DFT results

Q: What does DFT-r2SCAN give for In4Sb3Se (Pmm2)?
A: The volume is 28 Å³ per atom.

Q: What does SevenNet-l3i5 (machine-learned potential) give for VHfCSi (R3m)?
A: The lowest optical phonon at the zone centre (negative if imaginary) is 165.4 cm⁻¹.

Q: What does SevenNet-l3i5 (machine-learned potential) give for MoPd5 (P-62m)?
A: The lowest optical phonon at the zone centre (negative if imaginary) is 92.72 cm⁻¹.

Task: estimate the vdW-DF3-opt2 result for CoOs4Hf5 (P4/mmm).
Answer: volume 17 Å³ per atom

Q: What does DFT-r2SCAN give for FeB4 (Pnnm) (+1% uniaxial strain along [010])?
A: The longest distance from Fe to its first shell of neighbours is 2.231 Å and the mean transverse strain is -0.259 %.

Q: What does mBJ give for TaLaO4 (P-4m2)?
A: The electron effective mass is 1.04 electron masses.

Task: estimate the WC result for In2CaO4 (I4/mmm).
Answer: theoretical band gap 0.5 eV
As measured, In2CaO4 (orthorhombic, Pnma) has a band gap of 3.88 eV (powder, diffuse reflectance).

Q: What does revTPSS give for PtBaSi3 (I4mm) ((001) in-plane biaxial strain of -4.5%)?
A: The density of states within about 0.2 eV of the Fermi level is 0.273 states/eV per atom, the energy relative to the unstrained cell is 50.83 meV/atom and the mean in-plane stress, positive in tension is -9.772 GPa.

Q: What does DFT-PBEsol give for Ni4Cu5 (I4/mmm)?
A: The volume is 11 Å³ per atom.

Task: estimate the PET-OMAD-S (machine-learned potential) result for TiAgCu3Te4 (I222) ((001) in-plane biaxial strain of -0.8%).
Answer: volume 24 Å³ per atom

Task: estimate the DFT (LDA) result for Zn2Fe3Ge (R-3m) (spins up-up-down).
Answer: density of states within about 0.2 eV of the Fermi level 1.372 states/eV per atom, spin polarisation near the Fermi level -20.87 %, largest spin moment on one atom 1.492 μB and energy relative to the parallel start 185.9 meV per Fe atom

Q: What does PET-MAD-S 1.6 (machine-learned potential) give for CuZr3N (Cmcm)?
A: The formation energy is -1.0 eV per atom.

Task: estimate the DFT-PBEsol result for Mo3VB4 (P-1).
Answer: formation energy -0.6 eV per atom

Q: What does DFT-HSE06 give for Be2Cd3S5 (Imm2)?
A: The theoretical smallest direct gap is 2.916 eV.

Q: What does mBEEF give for 1T-NbSe2 (under uniaxial strain of +2.4% in the [11-20] direction, other dimensions fixed)?
A: The density of states within about 0.2 eV of the Fermi level is 0.636 states/eV per atom and the mean Fermi velocity is 4.295 10⁵ m/s.

Q: What does TM give for MnCo2 (Fd-3m)?
A: The formation energy is 0.0 eV per atom.